Calculated properties

With DFT (PBEsol), we obtain for AlCu in Pm-3m a density of states N(E) averaged over approximately EF ± 0.2 eV of 0.322 states/eV per atom, a mean magnitude of the group velocity on the Fermi surface of 8.945 10⁵ m/s, a C11 of 113.9 GPa, a C12 of 134.2 GPa and a C44 of 52.55 GPa.
With vdW-DF-cx, we obtain for monoclinic cobalt monogermanide in C2/m, #12 a density of states N(E) averaged over approximately EF ± 0.2 eV of 0.585 states/eV per atom.
Calculations on Ta₆CN₂ in P312, #149 with DFT (PBEsol) yield a density of states N(E) averaged over approximately EF ± 0.2 eV of 0.289 states/eV per atom.
Calculations on WCu in Cmmm, #65 (lattice fixed to that of WAg) with LAK yield a density of states N(E) averaged over approximately EF ± 0.2 eV of 0.675 states/eV per atom and a mean magnitude of the group velocity on the Fermi surface of 5.539 10⁵ m/s.
Calculations on TaNb2CN2 in Imm2 (+3% biaxial strain in the (001) plane) with SCAN yield a density of states N(E) averaged over approximately EF ± 0.2 eV of 0.316 states/eV per atom.
With WC, we obtain for Ti₃PtSi₄ in Pm, #6 a density of states N(E) averaged over approximately EF ± 0.2 eV of 0.635 states/eV per atom.
Calculations on Co₂Ni₃Cu₃ in P4mm, #99 with SCAN yield a density of states N(E) averaged over approximately EF ± 0.2 eV of 0.691 states/eV per atom, a spin polarisation near the Fermi level of -59.28 % and a largest on-site spin moment of 1.868 μB.
With DFT-LDA, we obtain for Ni₂AuSn in P4/mmm, #123 ((001) in-plane biaxial strain of +3.6%) a density of states N(E) averaged over approximately EF ± 0.2 eV of 0.462 states/eV per atom, a mean magnitude of the group velocity on the Fermi surface of 4.507 10⁵ m/s, a strain energy of 10.42 meV per atom and an avg. in-plane stress (+ = tension) of 3.257 GPa.
Calculations on Hf₃Zr₃Al₂N₂ in Amm2, #38 with DFT-LDA yield a density of states N(E) averaged over approximately EF ± 0.2 eV of 0.537 states/eV per atom.
With DFT (PBE), we obtain for IrPtSi2 in P21/m (-2.4% biaxial strain in the (001) plane) a density of states N(E) averaged over approximately EF ± 0.2 eV of 0.132 states/eV per atom, a strain energy of 20.41 meV per atom and an avg. in-plane stress (+ = tension) of -9.413 GPa.
Calculations on W₂MoGe₃Si₃ in I4mm, #107 (under biaxial strain of +2% in the (001) plane, other dimensions fixed) with DFT (PBEsol) (remark: doubtful: the average over energy may be far from the value at the Fermi level itself, and can even change the other way) yield a density of states N(E) averaged over approximately EF ± 0.2 eV of 0.170 states/eV per atom.
Calculations on Ta₂WRu in P4/mmm, #123 (under uniaxial strain of -1.5% in the [110] direction) with DFT (PBEsol) yield a density of states N(E) averaged over approximately EF ± 0.2 eV of 0.433 states/eV per atom, a strain energy of 3.246 meV per atom and a uniaxial stress σ (positive in tension) of -4.319 GPa.
With PBE+D3(BJ), we obtain for VWS₂Se₂ in P6̄m2, #187 (P = 2 GPa) a density of states N(E) averaged over approximately EF ± 0.2 eV of 0.261 states/eV per atom, a spin polarisation near the Fermi level of -7.98 % and a largest on-site spin moment of 0.755 μB.
Calculations on Ca₂CuO₂Cl₂ (calcium copper oxychloride) in I4/mmm, #139 ((001) in-plane biaxial strain of +1%) with DFT-LDA yield a density of states N(E) averaged over approximately EF ± 0.2 eV of 0.126 states/eV per atom and a strain energy of 1.950 meV per atom.
With AM05, we obtain for PtNiGeSi in Pm, #6 ((001) in-plane biaxial strain of +2.4%) a density of states N(E) averaged over approximately EF ± 0.2 eV of 0.337 states/eV per atom.
With LAK, we obtain for PbVNSb in P3m1, #156 a density of states N(E) averaged over approximately EF ± 0.2 eV of 0.378 states/eV per atom, a mean magnitude of the group velocity on the Fermi surface of 8.081 10⁵ m/s, a spin polarisation near the Fermi level of 14.35 % and a largest on-site spin moment of 1.585 μB.
With DFT (PBE), we obtain for B2 AgMg a density of states N(E) averaged over approximately EF ± 0.2 eV of 0.294 states/eV per atom, a mean magnitude of the group velocity on the Fermi surface of 12.80 10⁵ m/s, a free-carrier plasma energy averaged over all directions of 8.413 eV and an orientation-averaged ρλ product of 9.272 10⁻¹⁶ Ω m².
With rVV10, we obtain for CrPtS₄ in P2/m, #10 ((100) in-plane biaxial strain of +3%) a density of states N(E) averaged over approximately EF ± 0.2 eV of 0.426 states/eV per atom, a spin polarisation near the Fermi level of 33.03 %, a largest on-site spin moment of 2.457 μB, a strain energy of 15.37 meV per atom and an avg. in-plane stress (+ = tension) of 4.416 GPa.
Calculations on Ni3Cu3Sn2 in R-3m (at 8 GPa) with AM05 yield a density of states N(E) averaged over approximately EF ± 0.2 eV of 0.405 states/eV per atom.
Calculations on K₂AuPCl₆ in Fm3̄m, #225 with DFT (PBEsol) yield a density of states N(E) averaged over approximately EF ± 0.2 eV of 0.111 states/eV per atom.
With DFT (PBEsol), we obtain for hcp lead in P6₃/mmc, #194 a density of states N(E) averaged over approximately EF ± 0.2 eV of 0.578 states/eV per atom, a free-carrier plasma energy averaged over all directions of 8.505 eV, an in-plane Drude plasma frequency of 8.363 eV, an intraband plasma energy for polarisation parallel to the c axis of 8.782 eV, an orientation-averaged ρλ product of 8.790 10⁻¹⁶ Ω m² and a (ρλ)_ab of 9.124 10⁻¹⁶ Ω m². Experimentally, Pb (Fm-3m) has a plasma energy of 7.36 eV (Drude fit by eye to infrared optical constants) and a plasma energy of 7.36 eV (from a Drude fit to permittivity).
With DFT (PBEsol), we obtain for CoMnO₃ in R3̄, #148 ((0001) in-plane biaxial strain of -1.6%) (remark: not the ground state) a density of states N(E) averaged over approximately EF ± 0.2 eV of 0.836 states/eV per atom, a spin polarisation near the Fermi level of -40.38 %, a largest on-site spin moment of 2.699 μB and an avg. in-plane stress (+ = tension) of -5.011 GPa.
With DFT-LDA, we obtain for MnFeNi₂ in P4/mmm, #123 a density of states N(E) averaged over approximately EF ± 0.2 eV of 0.945 states/eV per atom, a mean magnitude of the group velocity on the Fermi surface of 3.077 10⁵ m/s, a spin polarisation near the Fermi level of -31.77 % and a largest on-site spin moment of 3.093 μB.
With DFT (PBEsol), we obtain for MoSi2-type Au₂Al in I4/mmm, #139 (under uniaxial strain of -3% in the [001] direction) a density of states N(E) averaged over approximately EF ± 0.2 eV of 0.257 states/eV per atom, a mean magnitude of the group velocity on the Fermi surface of 11.08 10⁵ m/s, a strain energy of 4.409 meV per atom and a uniaxial stress σ (positive in tension) of -2.108 GPa.